{"formula": "Ge5SSeTe3", "sg": "Cm", "case": "under biaxial strain of +1% in the (001) plane", "xc": "DFT-PBEsol", "elastic strain energy [meV atom⁻¹]": 1.099, "direction-averaged in-plane stress σip (positive for tension) [GPa]": 0.726}
{"formula": "CsYIn2I2Br4", "sg": "P1", "xc": "DFT (LDA)", "average volume per atom [Å3/atom]": 35.5}
{"formula": "Be2CuInTe4", "sg": "I-42m", "xc": "SCAN", "remark": "doubtful: it includes the strain energy of another functional's geometry", "E_form [eV per atom]": -0.35}
{"formula": "Ti2AlN", "sg": "P6_3/mmc", "case": "-1% uniaxial strain parallel to [1-100]", "xc": "MACE-MPA-0 (machine-learned potential)", "remark": "without LO-TO splitting", "highest Γ-point phonon frequency [1/cm]": 518}
{"formula": "InSbS4", "sg": "C2/m", "xc": "DFT-r2SCAN", "remark": "without LO-TO splitting", "highest Γ-point phonon frequency [1/cm]": 341}
{"formula": "Hg4BeSe4Te", "sg": "Imm2", "xc": "DFT-r2SCAN", "average volume per atom [Å3/atom]": 27.9}
{"formula": "In2GaAl2Sb5", "sg": "R3m", "case": "at 1 GPa", "xc": "DFT-r2SCAN", "average volume per atom [Å3/atom]": 31.0}
{"formula": "Pb2MgSe3", "sg": "P-3m1", "xc": "DFT-PBEsol", "E_form [eV per atom]": -0.75}
{"formula": "LaCuSnS3", "sg": "Ama2", "case": "in the YCuSnS3 lattice", "xc": "r2SCANh+SOC", "remark": "doubtful: a control may not isolate what it is meant to, or may not be quite as described", "computed band gap [eV]": 1.85}
{"formula": "Sr3BaS4", "sg": "Cmmm", "xc": "SCAN+rVV10", "average volume per atom [Å3/atom]": 28.6}
{"formula": "Cs3Cl2Br", "sg": "P-3m1", "xc": "DFT-PBEsol", "average volume per atom [Å3/atom]": 42.7}
{"formula": "W3NbC4", "sg": "P-6m2", "xc": "LDA (VWN)", "computed band gap [eV]": 0.00}
{"formula": "Sn4ZrS4Se6", "sg": "P3m1", "xc": "PET-OMAD-S+D3(BJ) (machine-learned potential)", "bulk modulus B0 [GPa]": 44}
{"formula": "FrInO2", "sg": "I-42d", "case": "+1% uniaxial strain along [100]", "xc": "DFT-HSE06", "computed Eg^dir [eV]": 3.064}
{"formula": "stannite CuZn2InS4", "sg": "I-42m", "case": "+1.6% uniaxial strain parallel to [110]", "xc": "DFT-PBEsol", "computed band gap [eV]": 0.75}
{"formula": "TaVTi4Ga2", "sg": "I4/mmm", "case": "+2% biaxial strain in the (001) plane, other dimensions held", "xc": "DFT-r2SCAN", "electronic DOS in a window of about ±0.2 eV centered on the Fermi energy [states/eV per atom]": 0.958, "spin polarization ratio near the Fermi energy [%]": -19.86, "maximum site-projected spin moment [Bohr magnetons]": 2.209, "elastic strain energy [meV atom⁻¹]": 9.846, "direction-averaged in-plane stress σip (positive for tension) [GPa]": 4.789}
{"formula": "Mg2CdHg4S7", "sg": "R3m", "xc": "DFT-PBEsol", "Voigt–Reuss–Hill shear modulus [GPa]": 16.50, "polycrystalline Young's modulus (Hill) [GPa]": 45.29, "elastic tensor component C11 [GPa]": 88.46, "elastic tensor component C12 [GPa]": 49.28, "elastic tensor component C13 [GPa]": 42.13}
{"formula": "Lu3O4Br", "sg": "P4/mmm", "xc": "DFT-PBEsol", "computed band gap [eV]": 0.88}
{"formula": "Ga3AlPAs3", "sg": "P3m1", "xc": "DFT-PBEsol", "average volume per atom [Å3/atom]": 22.0}
{"formula": "calcium molybdate", "sg": "Cmcm", "xc": "DFT-r2SCAN", "computed band gap [eV]": 4.20, "experiment": "CaMoO4 (I41/a): band gap 4.76 eV (single crystal, optical absorption edge)"}
{"formula": "TiRh2Pd", "sg": "P4/mmm", "xc": "DFT-HSE06", "average volume per atom [Å3/atom]": 14.0}
{"formula": "normal spinel magnesium aluminate", "case": "-0.8% uniaxial strain parallel to [110]", "xc": "DFT-r2SCAN", "average volume per atom [Å3/atom]": 9.4, "experiment": "unstrained MgAl2O4 (Fd-3m): volume 9.87 Å³/atom (diffraction)"}
{"formula": "CaScTaAu2", "sg": "I-4m2", "xc": "PET-MAD-S 1.6 (machine-learned potential)", "Voigt–Reuss–Hill shear modulus [GPa]": 24.46, "polycrystalline Young's modulus (Hill) [GPa]": 67.29, "elastic tensor component C11 [GPa]": 119.8, "elastic tensor component C12 [GPa]": 55.74, "elastic tensor component C13 [GPa]": 84.23, "elastic tensor component C33 [GPa]": 142.7}
{"formula": "SO3", "sg": "P21/c", "case": "+2% biaxial strain in the (010) plane", "xc": "evGW@r2SCAN", "computed band gap [eV]": 10.39}